DFT results

1. L12 Pt3Sn (Pm-3m, #221), +1% biaxial strain parallel to (001): rev-vdW-DF2 calculated band gap 0.00 eV
2. hexagonal AlAs3Ga2 (P6_3mc, #186): HSE06 calculated band gap 1.60 eV
3. RbTlIn2Cl4 (P2/m): DD-RSH-CAM calculated band gap 3.70 eV
4. monoclinic Al2AsB4P3Sb2 (Cm, #8): HSE06 calculated band gap 1.08 eV
5. orthorhombic AsBi3Nb3Ta (Pmm2, #25), +2.4% uniaxial deformation along [010]: r2SCAN+SOC calculated band gap 0.00 eV
6. monoclinic CaMg5Se6 (C2/m, #12), +1% biaxial strain parallel to (100): PBE0 calculated band gap 3.61 eV
7. BaSrAl4S4Se4 (C222), at 4 GPa: HSE12 calculated band gap 4.59 eV
8. hexagonal GeN2Nb4Si (P-6m2, #187): N12 calculated band gap 0.00 eV
9. rhombohedral Ga2O5Zn2 (R3m, #160), -3% biaxial strain parallel to (10-10): HSE06 calculated band gap 3.12 eV
10. HfSnPtSe6 (R3): HSEsol calculated band gap 1.29 eV
11. rhombohedral MoNi2Si3 (R3m, #160): HSE06 calculated band gap 0.00 eV
12. orthorhombic ordered Hf0.25Zr1.75Si (Amm2, #38): PBEsol calculated band gap 0.00 eV
13. trigonal IrLiTe2 (P-3m1, #164): HSE06 calculated band gap 0.59 eV
14. B19 NbPt, -0.8% uniaxial deformation along [001]: HSE06 calculated band gap 0.00 eV [lab value: unstrained NbPt (phase not stated): band gap 0 eV (a metal, no gap)]
15. CsRbK2BeAs2 (R3m): HSE06 calculated band gap 1.31 eV
16. monoclinic I6LuSb (C2, #5): RS-DDH calculated band gap 3.44 eV
17. Ga2Te5 (I4/m), +1.5% uniaxial strain along [100]: HSE12 calculated band gap 1.88 eV [lab value: Ga2Te5 (I4/m): smallest direct gap 1.36 eV (film, optical absorption corrected for scattering)]
18. In2GaBSb2As2 (Pmm2): HISS calculated band gap 0.00 eV
19. monoclinic HgK2SSe3Si (Cm, #8): DD-RSH-CAM calculated band gap 2.07 eV
20. orthorhombic Al2La3 (Immm, #71), lattice fixed to that of La3In2: SG4 calculated band gap 0.00 eV
21. hexagonal AlC2V4Zn (P-6m2, #187), lattice fixed to that of V4AuAlC2: HISS calculated band gap 0.00 eV
22. hexagonal PbTe (lead telluride) (P6_3/mmc, #194), +2.4% biaxial strain parallel to (11-20): PBEsol calculated band gap 0.00 eV [lab value: unstrained PbTe (Fm-3m): band gap 0.3 eV (298 K)]
23. CaMgPd2Al2 (P-3m1): HISS calculated band gap 0.00 eV
24. rhombohedral AuIr3 (R-3m, #166), +2% biaxial strain parallel to (0001): HSE06 calculated band gap 0.00 eV
25. orthorhombic Al3PtRhRu (Amm2, #38), +3% biaxial strain parallel to (001), zero out-of-plane strain: HSE06 calculated band gap 0.00 eV
26. orthorhombic Cd3Cu (Pmm2, #25), lattice fixed to that of Ag3Cu: HSE06 calculated band gap 0.00 eV
27. cubic ordered Zr0.75Ti0.25O2 (P-43m, #215): PBEsol calculated band gap 3.45 eV
28. tetragonal ordered Sn0.125Si0.875 (I-42m, #121): HSE03 calculated band gap 0.87 eV
29. HfWO5 (Amm2): HISS calculated band gap 1.88 eV
30. tetragonal ordered Mg0.75Zn0.25O (P4/nmm, #129), -1.5% biaxial strain parallel to (001): MVS calculated band gap 3.69 eV
31. rhombohedral Pb3Se3SnTe (R3m, #160): SCAN+rVV10 calculated band gap 0.42 eV
32. cubic FNa3Te (Pm-3m, #221), -2.4% biaxial strain parallel to (001), zero out-of-plane strain: HSE06 calculated band gap 3.33 eV